Computed values

MACE-MPA-0 (machine-learned potential) run on HfTaC2 in #129 finished: shear modulus (Hill average) = 229.5 GPa, Young's modulus (Hill average) = 559.4 GPa, elastic constant C11 = 632.3 GPa, elastic constant C12 = 210.0 GPa, elastic constant C13 = 152.2 GPa, elastic constant C33 = 690.2 GPa; vs experiment: HfTaC2 (alloy, Fm-3m): Young's modulus = 523.8 GPa
PET-OMAD-S (machine-learned potential) run on In2AlAs3 in #119 finished: shear modulus (Hill average) = 27.43 GPa, Young's modulus (Hill average) = 71.01 GPa, elastic constant C11 = 100.6 GPa, elastic constant C12 = 27.39 GPa, elastic constant C13 = 45.61 GPa, elastic constant C33 = 79.91 GPa
LDA run on trigonal Mg3Sb2 finished: shear modulus (Hill average) = 20.60 GPa, Young's modulus (Hill average) = 54.06 GPa, elastic constant C11 = 83.21 GPa, elastic constant C12 = 43.08 GPa, elastic constant C13 = 24.26 GPa, elastic constant C33 = 84.22 GPa; vs experiment: shear modulus = 15.7 GPa (resonant ultrasound spectroscopy), Young's modulus = 41 GPa (approximate value)
PET-OMAD-S (machine-learned potential) run on ordered Sc0.5In0.5N in #122 finished: shear modulus (Hill average) = 42.69 GPa, Young's modulus (Hill average) = 115.9 GPa, elastic constant C11 = 171.2 GPa, elastic constant C12 = 116.1 GPa, elastic constant C13 = 119.8 GPa, elastic constant C33 = 170.2 GPa
PET-OMAD-S (machine-learned potential) run on WZrTi2N2 in #38 finished: shear modulus (Hill average) = 125.7 GPa, Young's modulus (Hill average) = 317.3 GPa, Poisson's ratio (Hill average) = 0.262, longitudinal speed of sound in a polycrystal = 6.730 km/s, transverse speed of sound in a polycrystal = 3.822 km/s, elastic Debye temperature = 540.5 K
PBEsol run on rock-salt MgS, -3% uniaxial strain along [110] finished: shear modulus (Hill average) = 57.41 GPa, Young's modulus (Hill average) = 140.2 GPa, energy relative to the unstrained cell = 6.987 meV/atom, uniaxial stress, positive in tension = -4.332 GPa, Poisson's ratio (Hill average) = 0.221
PET-OMAD-S (machine-learned potential) run on Li2PdGa in #216 finished: shear modulus (Hill average) = 27.62 GPa, Young's modulus (Hill average) = 73.54 GPa, elastic constant C11 = 87.63 GPa, elastic constant C12 = 65.29 GPa, elastic constant C44 = 49.78 GPa, Poisson's ratio (Hill average) = 0.332
PET-OMat-S (machine-learned potential) run on Hf3VN4 in #221 (remark: not the ground state) finished: shear modulus (Hill average) = 144.9 GPa, Young's modulus (Hill average) = 365.7 GPa, elastic constant C11 = 543.2 GPa, elastic constant C12 = 112.0 GPa, elastic constant C44 = 110.5 GPa, Poisson's ratio (Hill average) = 0.262
PBEsol run on dolomite CaMgC2O6 in #148, at 12 GPa finished: shear modulus (Hill average) = 54.21 GPa, Young's modulus (Hill average) = 145.2 GPa, elastic constant C11 = 288.7 GPa, elastic constant C12 = 123.3 GPa, elastic constant C13 = 112.7 GPa; vs experiment: CaMgC2O6 (R-3) at ambient pressure: C12 = 71 GPa (ultrasonic), C13 = 57.4 GPa (ultrasonic); CaMgC2O6 (dolomite, R-3) at ambient pressure: Young's modulus = 116.6 GPa, C11 = 205 GPa; CaMgC2O6 (trigonal, R-3) at ambient pressure: shear modulus = 45.72 GPa (298 K, Hill average of single-crystal stiffnesses, ultrasonic pulse)
PBEsol run on Cd3STe2 in #119 finished: shear modulus (Hill average) = 14.68 GPa, Young's modulus (Hill average) = 39.88 GPa, elastic constant C11 = 72.84 GPa, elastic constant C12 = 29.09 GPa, elastic constant C13 = 40.80 GPa
PBEsol run on hydrophilite (CaCl2) finished: shear modulus (Hill average) = 12.42 GPa, Young's modulus (Hill average) = 31.29 GPa, Poisson's ratio (Hill average) = 0.259, longitudinal speed of sound in a polycrystal = 4.122 km/s, transverse speed of sound in a polycrystal = 2.349 km/s
PET-OMAD-S (machine-learned potential) run on Ti3AlC in #221 finished: shear modulus (Hill average) = 91.84 GPa, Young's modulus (Hill average) = 228.5 GPa, elastic constant C11 = 308.2 GPa, elastic constant C12 = 68.88 GPa, elastic constant C44 = 76.86 GPa, Poisson's ratio (Hill average) = 0.244; vs experiment: shear modulus = 83.4 GPa (powder), Young's modulus = 208.9 GPa (powder), Poisson's ratio = 0.25 (powder)
PET-OMAD-S (machine-learned potential) run on NaInS2 in #166 finished: shear modulus (Hill average) = 29.20 GPa, Young's modulus (Hill average) = 72.78 GPa, Poisson's ratio (Hill average) = 0.246, longitudinal speed of sound in a polycrystal = 4.635 km/s, transverse speed of sound in a polycrystal = 2.690 km/s, elastic Debye temperature = 323.3 K
PET-OMAD-S (machine-learned potential) run on CdO in #225 finished: shear modulus (Hill average) = 48.96 GPa, Young's modulus (Hill average) = 131.4 GPa, elastic constant C11 = 205.5 GPa, elastic constant C12 = 104.8 GPa, elastic constant C44 = 48.08 GPa, Poisson's ratio (Hill average) = 0.342
PET-MAD-S 1.6 (machine-learned potential) run on NbRuPtTi in #99 finished: shear modulus (Hill average) = 56.68 GPa, Young's modulus (Hill average) = 154.5 GPa, elastic constant C11 = 247.3 GPa, elastic constant C12 = 136.4 GPa, elastic constant C13 = 165.3 GPa, elastic constant C33 = 273.1 GPa
PET-OMAD-S (machine-learned potential) run on rock-salt YAs in Fm-3m finished: shear modulus (Hill average) = 49.63 GPa, Young's modulus (Hill average) = 124.7 GPa, elastic constant C11 = 196.9 GPa, elastic constant C12 = 29.41 GPa, elastic constant C44 = 34.46 GPa, Poisson's ratio (Hill average) = 0.256
PET-OMAD-S (machine-learned potential) run on SiC in #156 finished: shear modulus (Hill average) = 177.4 GPa, Young's modulus (Hill average) = 416.5 GPa, energy relative to the zinc blende structure = 2.61 meV/atom, Poisson's ratio (Hill average) = 0.174, Vickers hardness (empirical estimate) = 26.79 GPa, longitudinal speed of sound in a polycrystal = 11.82 km/s; vs experiment: SiC (P63mc): Poisson's ratio = 0.17 (ceramic, X-ray elastic constant from (2.0.15) plane, sintered, textured, X-ray diffraction under bending); SiC (phase not stated): shear modulus = 169 GPa (296 K, listed among synthetic fibers), Young's modulus = 440 GPa (ceramic, highly dense), hardness = 2500 kgf/mm², longitudinal speed of sound = 12 km/s (ceramic, 298 K, hot-pressed)
PBEsol run on NbFeSb half-Heusler, at 12 GPa finished: shear modulus (Hill average) = 101.7 GPa, Young's modulus (Hill average) = 266.7 GPa, elastic constant C11 = 420.5 GPa, elastic constant C12 = 143.9 GPa, elastic constant C44 = 82.58 GPa
PET-OMAD-S (machine-learned potential) run on rock-salt TaC in Fm-3m, at 2 GPa finished: shear modulus (Hill average) = 158.4 GPa, Young's modulus (Hill average) = 407.2 GPa, elastic constant C11 = 682.0 GPa, elastic constant C12 = 132.7 GPa, elastic constant C44 = 107.8 GPa, Poisson's ratio (Hill average) = 0.285; vs experiment: TaC (B1, Fm-3m) at ambient pressure: shear modulus = 220 GPa (300 K), C11 = 550 GPa (single crystal, neutron data), C12 = 150 GPa (single crystal, neutron data), C44 = 153 GPa (single crystal, ultrasonics); TaC (Fm-3m) at ambient pressure: Young's modulus = 560 GPa, Poisson's ratio = 0.24 (experiment of Brown et al. 1966)
PET-OMAD-S (machine-learned potential) run on TiPt2Al in #99 finished: shear modulus (Hill average) = 41.91 GPa, Young's modulus (Hill average) = 116.0 GPa, elastic constant C11 = 183.7 GPa, elastic constant C12 = 174.8 GPa, elastic constant C13 = 126.4 GPa, elastic constant C33 = 281.3 GPa
SevenNet-0 (machine-learned potential) run on TaCuNiAl in #99 (remark: doubtful: it relaxed to a cell whose proportions differ from the given one's by over 8%) finished: shear modulus (Hill average) = 41.66 GPa, Young's modulus (Hill average) = 113.5 GPa, elastic constant C11 = 162.4 GPa, elastic constant C12 = 131.6 GPa, elastic constant C13 = 118.8 GPa, elastic constant C33 = 176.7 GPa
PBEsol run on scheelite-type BaMoO4, at 3 GPa finished: shear modulus (Hill average) = 26.75 GPa, Young's modulus (Hill average) = 71.97 GPa, elastic constant C11 = 114.2 GPa, elastic constant C12 = 76.37 GPa, elastic constant C13 = 57.61 GPa
PET-OMAD-S (machine-learned potential) run on TiTaNb2C4 in I-4m2 finished: shear modulus (Hill average) = 154.7 GPa, Young's modulus (Hill average) = 390.6 GPa, elastic constant C11 = 578.5 GPa, elastic constant C12 = 124.5 GPa, elastic constant C13 = 121.2 GPa, elastic constant C33 = 575.1 GPa
PBEsol run on AlBPSb in #156, +0.8% uniaxial strain along [0001] finished: shear modulus (Hill average) = 58.64 GPa, Young's modulus (Hill average) = 144.0 GPa, elastic constant C11 = 180.6 GPa, elastic constant C12 = 47.79 GPa, elastic constant C13 = 30.17 GPa
SevenNet-0 (machine-learned potential) run on chalcopyrite GaAlAs2 in I-42d finished: shear modulus (Hill average) = 30.04 GPa, Young's modulus (Hill average) = 77.69 GPa, elastic constant C11 = 92.03 GPa, elastic constant C12 = 47.56 GPa, elastic constant C13 = 47.85 GPa, elastic constant C33 = 92.09 GPa
PET-OMAD-S (machine-learned potential) run on ordered RuGe0.25Si0.75 in #146 finished: shear modulus (Hill average) = 86.12 GPa, Young's modulus (Hill average) = 224.3 GPa, elastic constant C11 = 322.8 GPa, elastic constant C12 = 134.4 GPa, elastic constant C13 = 113.9 GPa, elastic constant C33 = 333.5 GPa
PET-OMat-S (machine-learned potential) run on NbMo2CN2 in #187 finished: shear modulus (Hill average) = 213.0 GPa, Young's modulus (Hill average) = 528.9 GPa, elastic constant C11 = 604.2 GPa, elastic constant C12 = 201.3 GPa, elastic constant C13 = 174.2 GPa, elastic constant C33 = 769.1 GPa
PBEsol run on antifluorite Na2S in #225 finished: shear modulus (Hill average) = 18.67 GPa, Young's modulus (Hill average) = 46.43 GPa, elastic constant C11 = 56.61 GPa, elastic constant C12 = 16.92 GPa, elastic constant C44 = 17.93 GPa, Poisson's ratio (Hill average) = 0.243; vs experiment: C11 = 81.4 GPa (antifluorite), C12 = 33.4 GPa (antifluorite), C44 = 21.3 GPa (antifluorite)
PBEsol run on ordered Ga0.75Al0.25P in #156 finished: shear modulus (Hill average) = 49.95 GPa, Young's modulus (Hill average) = 125.3 GPa, elastic constant C11 = 158.3 GPa, elastic constant C12 = 55.14 GPa, elastic constant C13 = 38.46 GPa
PBEsol run on rock-salt ZnO in #225 finished: shear modulus (Hill average) = 69.26 GPa, Young's modulus (Hill average) = 185.0 GPa, energy relative to the wurtzite structure = 110.2 meV/atom, Poisson's ratio (Hill average) = 0.335, longitudinal speed of sound in a polycrystal = 6.354 km/s; vs experiment: ZnO (P63mc): shear modulus = 45.5 GPa (298 K, isotropic average from single-crystal elastic constants), Poisson's ratio = 0.358 (single crystal), longitudinal speed of sound = 6350 m/s, or 6.35 km/s; ZnO (hexagonal, P63mc): Young's modulus = 122 GPa (293 K, polycrystal average from single-crystal data)
PBEsol run on hexagonal-diamond Ge in P63/mmc finished: shear modulus (Hill average) = 46.12 GPa, Young's modulus (Hill average) = 112.2 GPa, elastic constant C11 = 132.6 GPa, elastic constant C12 = 37.23 GPa, elastic constant C13 = 25.39 GPa, elastic constant C33 = 153.5 GPa; vs experiment: Ge (Fd-3m): shear modulus = 55.3 GPa, Young's modulus = 128 GPa
MACE-MPA-0 (machine-learned potential) run on MoRhCo2 in #123 finished: shear modulus (Hill average) = 134.4 GPa, Young's modulus (Hill average) = 341.1 GPa, elastic constant C11 = 378.4 GPa, elastic constant C12 = 168.6 GPa, elastic constant C13 = 177.6 GPa, elastic constant C33 = 407.1 GPa